| formula | space group | case | method | remark | result | experimental value |
|---|---|---|---|---|---|---|
| AuPS4 | I-4 | (100) facet, 16.4 Å film | vdW-DF-cx | - | ionization energy 5.74 eV | - |
| MgCdZn2O4 | Amm2 | - | PBE | - | compression modulus 104 GPa | - |
| stannite Cu2CdGeSe4 | - | arsenic on the selenium site, 25% As | r2SCAN+rVV10 | - | computed max. energy gap near EF 0.208 eV; computed energy separation between the highest filled and lowest empty states 0.000 eV | undoped Cu2CdGeSe4 (α, stannite type, I-42m): band gap 1.29 eV |
| ordered In0.5Al0.5As0.5Sb0.5 | R3m | (11-20) facet, 8.6 Å film | PBEsol | - | EA 4.08 eV | - |
| Al2O3 | R-3 | - | PBEsol | - | computed max. energy gap near EF 5.571 eV; computed energy separation between the highest filled and lowest empty states 5.571 eV | Al2O3 (α, R-3c): band gap 8.8 eV (300 K) |
| GaBN2 | P3m1 | (11-20) facet, 4.3 Å film | r2SCAN | - | computed bandgap energy 1.88 eV | - |
| NaLiGaH2 | - | (110) slab, about 8 Å thick (on the ordered crystal's own axes), with Rb for the outermost Na | PBE | - | workfunction 1.46 eV | - |
| MnCr2O4 | F-43m | germanium on the chromium site, 1 in 8 | PBEsol | - | lattice constant a 8.365 Å; mean dopant–neighbour distance over the 6 closest atoms 1.948 Å; volumetric strain based on volume per atom 0.166 % | - |
| CdInAlO4 | R3m | (11-20) surface, 8.4 Å film | MACE-MPA-0 (machine-learned potential) | - | γ_surf 0.81 J/m² | - |
| Bi2Se | I41/amd | Te substituting for Se, 1 in 8 | PBEsol | - | ΔE_sub 0.25 eV | - |
| TiMoN | I-4m2 | - | PET-MAD-S 1.6 (machine-learned potential) | - | elastic modulus C44 100.0 GPa | - |
| Cu2Al3 | C2/m | (010) facet, 17.5 Å film | r2SCAN | - | DOS within ~0.2 eV of EF 0.318 states/eV per atom | - |
| AlCl3 | - | 2D slab, under +1% of biaxial strain in its plane | PBEsol | - | lattice constant a 5.987 Å; vertical distance between the top and bottom atoms 2.650 Å | - |
| ordered PtS0.5SeTe0.5 | Cm | - | PBEsol | - | lattice constant a 11.84 Å; length of lattice vector b 3.780 Å; lattice parameter c 6.544 Å; crystal density 9.518 g/cm3; average nearest-neighbor distance 2.491 Å; conventional unit cell angle β 122.6 deg | - |
| YInO3 | R32 | - | HSE06@PBE | - | computed max. energy gap near EF 3.998 eV; computed energy separation between the highest filled and lowest empty states 3.998 eV | YInO3 (P63cm): band gap 3.8 eV (powder, diffuse reflectance edge) |
| wurtzite GaN | P63mc | (10-10) facet, 8.4 Å film | PBEsol | - | EA 4.26 eV | electron affinity 4.06 eV ((10-10) face, scanning tunnelling spectroscopy in vacuum) |
| antiperovskite Ti3InC | Pm-3m | Mg substituting for In, 25% Mg | PBE | - | DOS within ~0.4 eV of EF 0.700 states/eV per atom | - |
| ordered Ge0.5Si0.5O2 | Cmmm | (100) facet, 6.1 Å film | PBE+D3 | - | ionization energy 8.07 eV | - |
| ZnGeAs2 | - | (110) slab, about 8 Å thick, with Bi for the outermost As | HSE06 | - | computed lowest direct band-gap energy E_dir 1.167 eV | - |
| HfTi5N6 | C2/m | - | MACE-MPA-0 (machine-learned potential) | - | compression modulus 252 GPa | - |
| MoSTe | R3m | - | LDA | doubtful: it includes the strain energy of another functional's geometry | E_f -0.60 eV/atom | - |
| reidite (ZrSiO4) | - | (001) facet, 10.6 Å film | PBE | - | ionization energy 7.37 eV | - |
| ordered In1.5Ga0.5O3 | R3 | tin on the indium site (site 3 of 3), 1 in 12 | PBEsol | - | computed max. energy gap near EF 1.204 eV; computed energy separation between the highest filled and lowest empty states 0.000 eV | - |
| LuSiGeNbO8 | I-4m2 | - | r2SCAN | - | E_f -2.85 eV/atom | - |